a fluorine adatom on copper (100) was studied in r2SCAN+rVV10 (remark: not checked against measurements), where its E_ads (vs. isolated atom, negative = bound) equals -4.163 eV.

Within rev-vdW-DF2//PBE0-D3(BJ), the gas-phase reaction Al(C2H5)2(dmap) → Al(C2H5)(dmap) + C2H5 (dmap: 1-dimethylamino-2-propoxide) (remark: not checked against measurements) is found to have an enthalpy of reaction at 298 K of 313.0 kJ mol⁻¹.

Within HSE06-D3(BJ)//r2SCAN+rVV10 with a ωB97M-V cluster correction, the reaction GaCl3(g) → GaCl2* + Cl* (dissociative adsorption) at the two atoms of one dimer (bare Si and bare Si) on 2×1-reconstructed Si(001), otherwise Cl-terminated (2.36 nm² simulation cell) (remark: r2SCAN+rVV10 missed its lab check on barriers; the saddle may be that of another motion) is found to have an energy barrier measured from the adsorbed state of 0.48 eV, a saddle-point energy relative to the separated reactants of -0.73 eV and an Ea,rev of 1.79 eV.

Within RPBE//rev-vdW-DF2, the reaction W(C2H5)Cl4* → WCl4* + C2H5* on W(110) (remark: only an estimate, as no saddle converged) is found to have a forward barrier Ea,fwd, referenced to the adsorbed reactant of 0.63 eV.

one Ag atom on free-standing pristine monolayer GaSe (at the transition state for passing through) was studied in r2SCAN+rVV10, where its perpendicular distance from the mid-plane of the sheet equals 1.54 Å, its Bader partial charge of silver equals 0.01 e, its Hirshfeld spin moment of Ag equals 0.13 Bohr magnetons, its total spin moment of the cell equals 1 Bohr magnetons, its nearest-neighbor Ag–Ga distance equals 2.48 Å and its nearest-neighbor Ag–Se distance equals 2.54 Å.

Ti(NH2)F3 adsorbed on the N/Ti termination of TiN(100) was studied in rev-vdW-DF2, where its d_N–H of the adsorbed species equals 1.02 Å.

Within r2SCAN ΔSCF on r2SCAN+rVV10 geometries, a Si atom (in C2H6NSi; bonded to H, N and C, and to O of the surface) of the adsorbed product of the step O-SiH(NMe2)2* → O-SiH(NMeCH2)* + HNMe2 (earlier: SiH(NMe2)3 binds at O-H and loses NMe2 as HNMe2) on α-cristobalite SiO2(101) with 4.9 single silanols per nm² (coverage 0.61 per nm²) (remark: its lab check passed, but had no case like this; the product may have lower forms) is found to have a Si 2p3/2 BE (vs. E_vac of the adsorbate-free surface, one-point calibration to experiment) of 107.54 eV, a Si 2p3/2 binding energy shift relative to the substrate peak of -1.10 eV, a Si 2p3/2 initial-state shift vs. the substrate line of -0.86 eV and a relaxation contribution to the Si 2p3/2 chemical shift with respect to the substrate peak of -0.24 eV.

Within LDA, NaCl-type GaN with Lu substituting 8.33% of the cations (0 GPa, Ga44Lu4N48 quasirandom supercell, single configuration) (remark: the same calculation in r2SCAN+rVV10 missed its lab check) is found to have a ΔE relative to wurtzite of 728.3 meV per formula unit.

A B-for-Ga substitution (B_Ga) in monoclinic gallium oxide (1 × 10²⁰ neutral defects per cm³, boron relaxed away from the tetrahedral gallium site) was studied in r2SCAN + T-matrix and Boltzmann transport (remark: this method missed its lab check; the longest shear waves are probably too slow), where its avg. phonon-defect scattering rate (ΔM only, f = 1 THz) equals 0.054 ns⁻¹.

The reaction H* + H* → H2(g) (recombinative desorption) at two bonded surface atoms (Ga-H and N-H) on otherwise adsorbate-free Al0.25Ga0.75N(10-10) surface (1.29 nm² simulation cell) was studied in r2SCAN+rVV10 (remark: this method missed its lab check on barriers; one random arrangement of the alloy), where its activation energy barrier (Ea) equals 2.49 eV and its reverse barrier from the adsorbed products equals 0.69 eV.

O vacancy near the amorphous HfO2/amorphous InGa3Zn2O8 interface (a-InGa3Zn2O8 side, 1.4 Å from interface 1, local coordination 2 Ga + 1 Hf, Fermi level at the valence band maximum of a-InGa3Zn2O8, O2 molecule reference) was studied in HISS (remark: one site in one model; includes a wider rearrangement of the stack; not checked against measurements), where its E_form(q = +1) equals 0.12 eV.

unsupported defect-free monolayer hexagonal BN carrying a single chlorine atom was studied in r2SCAN+rVV10 (remark: r2SCAN+rVV10 missed the one such barrier measured; bonds of the sheet break open; the atom probably desorbs more easily than it passes), where its barrier to cross the sheet from the site where it first adsorbs equals 9.40 eV.

Within optB88-vdW//rev-vdW-DF2, the reaction 53/3 CuAl2(s) + Cu(dmap)2(g) → 2/3 Al2O3(s) + 10/3 Al4C3(s) + 56/3 CuAl(s) + 2 AlN(s) + 12 H2(g) (dmap: 1-dimethylamino-2-propoxide) (remark: this method missed its lab check, putting depositions too far uphill) is found to have an E_elec(products) − E_elec(reactants) of -17.44 eV, a reaction Gibbs energy at 200 °C with all gaseous species at partial pressures of 1 bar of -25.18 eV, a reaction Gibbs energy at 300 °C with all gaseous species at partial pressures of 1 bar of -26.21 eV and a reaction Gibbs energy at 400 °C with all gaseous species at partial pressures of 1 bar of -27.25 eV.

A Ge-for-N substitution (Ge_N) in wurtzite aluminum nitride (overall spin moment 2 μB when the defect charge is +1, 1 μB when it is 0) was studied in DD-r2SCAN (remark: the carrier changes its orbital on the way; from an extrapolated curve; such barriers missed their lab check, and real ones can be far lower), where its height of the crossing point above the initial-state minimum in the configuration coordinate diagram, hole capture at q = 0 equals 1.55 eV.

Within ωB97M-V/SMD//B3LYP-D4, the aqueous oxidation of the Si-Si bond of Si(OH)-Si at a corner of a ten-atom cage cut from silicon and capped with H, as on a (111) face (a cluster model of silicon) by H2O2 (stepwise oxidation mechanism, 3 additional explicit waters, etchant concentration 1 mol/L) (remark: this method missed its lab check) is found to have an activation free energy at 25 °C (largest rise from the reactants or any earlier minimum) of 92.4 kJ mol⁻¹, a decadic logarithm of the Eyring–Polanyi rate per bond in s⁻¹ at 25 °C with etchant at 1 mol dm⁻³ of -3.4 and a common logarithm of the per-bond second-order rate constant k2 in L mol⁻¹ s⁻¹ (Eyring theory, 25 °C, infinite dilution) of -3.4.

Within HSE06 on r2SCAN geometries, B-substituted Ge (Fd-3m, dopant site fraction 3.12%, dopant density 1.4×10²¹ cm⁻³) (periodic dopants in the neutral charge state, undoped r2SCAN lattice vectors, spin-orbit effects omitted, bottom of the conduction band taken at L) (remark: this method missed its lab check) is found to have an increase in the optical absorption threshold energy of 0.787 eV, a free-hole optical mass m_opt of 0.321 m₀ and an unscreened free-carrier plasma energy of 2.42 eV.

Within r2SCAN, wurtzite AlN doped with Zr (6.25% of cation sites), charge-compensated by cation vacancies (2.08% of cation sites) ((0001) film, biaxial strain ε = +3%, one quasi-random cation arrangement in an Al44Zr3N48 cell) (remark: the same calculation in r2SCAN+rVV10 missed its lab check) is found to have an electronic dielectric constant in the basal plane of 4.51 and a high-frequency relative permittivity ε∞ along c of 4.70.

lanthanum copper phosphide (LaCu4P3) [No. 129] was studied in r2SCAN, where its cell parameter a equals 5.799 Å and its c-axis length equals 7.305 Å. As measured, it has a = 5.788, c = 7.353 Å (90 K, diffraction).

Within ωB97M-V//ωB97X-D3(BJ), gaseous SiHMeCl2 (name: dichloro(methyl)silane) (remark: the ion is at best metastable) is found to have a contribution of silicon 3p atomic orbitals to the molecular orbital holding the excess electron in the relaxed anion of 44 %, a contribution of chlorine 3p atomic orbitals to the molecular orbital holding the excess electron in the relaxed anion of 28 %, a contribution of silicon 3s atomic orbitals to the molecular orbital holding the excess electron in the relaxed anion of 19 % and an excess-electron orbital RMS radius (optimised anion) of 2.0 Å.

Within a collision-limit estimate on ωB97M-V//PBE0-D3(BJ), the gas-phase reaction SbCl2(OtBu) → SbCl2 + OtBu (remark: not checked against measurements) is found to have a log10 k∞ (s⁻¹), upper bound, 200 °C of -13.7, a log10 k∞ (s⁻¹), upper bound, 300 °C of -7.9 and a log10 k∞ (s⁻¹), upper bound, 400 °C of -3.8.

an N,N'-dimethylacetamidinate (Me-amd) adlayer on Al/Co-terminated CoAl(110) (0.91 nm² cell, Me-amd: N,N'-dimethylacetamidinate) was studied in RPBE//rev-vdW-DF2 (remark: not checked against measurements), where its coverage-dependent average formation energy per adsorbate, θ = 1.1 nm⁻², relative to CH4, NH3 and H2 in the gas phase equals 4.90 eV, its coverage-dependent average formation energy per adsorbate, θ = 2.2 nm⁻², relative to CH4, NH3 and H2 in the gas phase equals 5.03 eV, its coverage-dependent average formation energy per adsorbate, θ = 3.3 nm⁻², relative to CH4, NH3 and H2 in the gas phase equals 5.56 eV and its coverage-dependent average formation energy per adsorbate, θ = 4.4 nm⁻², relative to CH4, NH3 and H2 in the gas phase equals 6.61 eV.

The reaction Ru(EtCp)(dmpd) → C14H19Ru* + H* (by C-H scission; Ru(EtCp)(dmpd) = (2,4-dimethylpentadienyl)(ethylcyclopentadienyl)ruthenium) at a full inhibitor layer of bis(dimethylamino)dimethylsilane (bound by SiMe2(NMe2)2 → SiC6H17N2* + ½ H2; 1.9 per nm²), less one molecule per cell, on Ru(0001) (clean surface) (A = 1.57 nm², P = 10 Pa) was studied in transition-state theory on r2SCAN+rVV10 (remark: not checked against measurements; an unconfirmed saddle; assumes that the H is carried off; with estimated vibrations), where its log10 of net reaction events per site per second at 150 °C, disregarding competing reactions equals 4.2, its log10 of net reaction events per site per second at 250 °C, disregarding competing reactions equals 4.1 and its log10 of net reaction events per site per second at 350 °C, disregarding competing reactions equals 4.1.

Within r2SCAN-D4//PBE0-D3(BJ), the gas-phase reaction TaO(NMe2)3 → TaO(NMe2)2 + NMe2 (remark: not checked against measurements) is found to have a bond dissociation enthalpy at 298 K of 356.2 kJ mol⁻¹.

Within r2SCAN-D4//ωB97X-D3(BJ), the gas-phase dissociation Ir(cod) → Ir + cod (cod: 1,5-cyclooctadiene) (remark: not checked against measurements; includes a large, rough spin-orbit shift) is found to have a bond strength (BDE, 0 K) of 3.54 eV.

Within rev-vdW-DF2, the reaction Pt(Cp)* → Pt(cyclo[CCHCHCHCH])* + H* on Si-terminated PtSi(011) (axes b < a < c) (remark: this method missed its lab check; the barrier may be too low, as DFT didn't follow the whole path) is found to have a forward barrier Ea,fwd, referenced to the adsorbed reactant of 0.84 eV.

Boron on a gallium site at an antiphase domain boundary lying on (110) in gallium arsenide [No. 216] (with an in-plane translation away from the ideal structure, q = 0) was studied in r2SCAN (VASP), where its relaxation volume far from the fault equals -21.3 Å^3.

Within r2SCAN+rVV10, the monoclinic P21/c phase of Hf0.5Zr0.5O2 with 3.12% uncompensated vacancies on the O sublattice (0 GPa, Hf16Zr16O62 quasirandom supercell, single configuration) is found to have a crystallographic density of 7.990 g/cm^3 and an effective polar phonon wavenumber of 351 1/cm.

Within r2SCAN+rVV10, a single Ag atom adsorbed on a suspended 2H-WS2 monolayer (remark: not checked against measurements) is found to have a neutral-state formation energy with face-centred cubic silver as the reference phase of 2.45 eV.

A W–vacancy defect pair (W_In–v_In) in IGZO [No. 10] (Ga and Zn ordered in rows, charge +1, spin 1/2, on the In site with 6 O at a mean 2.19 Å and the In site with 6 O at a mean 2.19 Å, about C1 symmetry, nucleus: W with 6 O at 1.80 to 2.17 Å, part of the defect, 5.23 Å from the atom with the most spin) was studied in PBEsol on HSE06 geometries, where its local spin population from Voronoi analysis equals 0.000 electrons.

the second transition state in the aqueous cleavage of the Si-O bond of SiF3-OB(OH)3⁻ (a cluster model of borosilicate glass) by HF with H3O⁺ (3 further explicit waters, etchant at 1 mol/L, its parts already together, associative path; at this point: H transfer) was studied in ωB97M-V/SMD//B3LYP-D4, where its Wiberg bond order (WBO) of the silicon–oxygen bond to the leaving group equals 0.62, its central Si atomic charge (IAO) equals 2.06 e and its IAO charge q(O) of the leaving atom equals -0.81 e.

Within LAK on r2SCAN geometries, an O atom (bonded to 1 In and 3 Zn; 3.19 Å from the defect) at an O vacancy holding one H (charge +1; as H on metal; the missing O was bonded to 2 In and 2 Zn; nearest metals In at 2.1 Å, Zn at 2.2 Å, In at 2.5 Å, Zn at 2.7 Å and Zn at 2.7 Å) in amorphous indium-zinc oxide (1:3 In:Zn) (remark: such values missed their lab check; a learned potential made the glass) is found to have a ¹⁷O quadrupolar coupling constant C_Q of -0.83 MHz.

a-SiOC with 9% C and no H, with a single Ga interstitial (total charge +2, EF halfway between the band edges, sample mean over cells with the metal at each cell's lowest-energy site) was studied in DD-PBE0 on r2SCAN geometries (remark: not checked against measurements; the glass is a bond-switching model; charge or spin leaves the guest in some cells), where its solution energy relative to an isolated Ga atom equals 0.13 eV.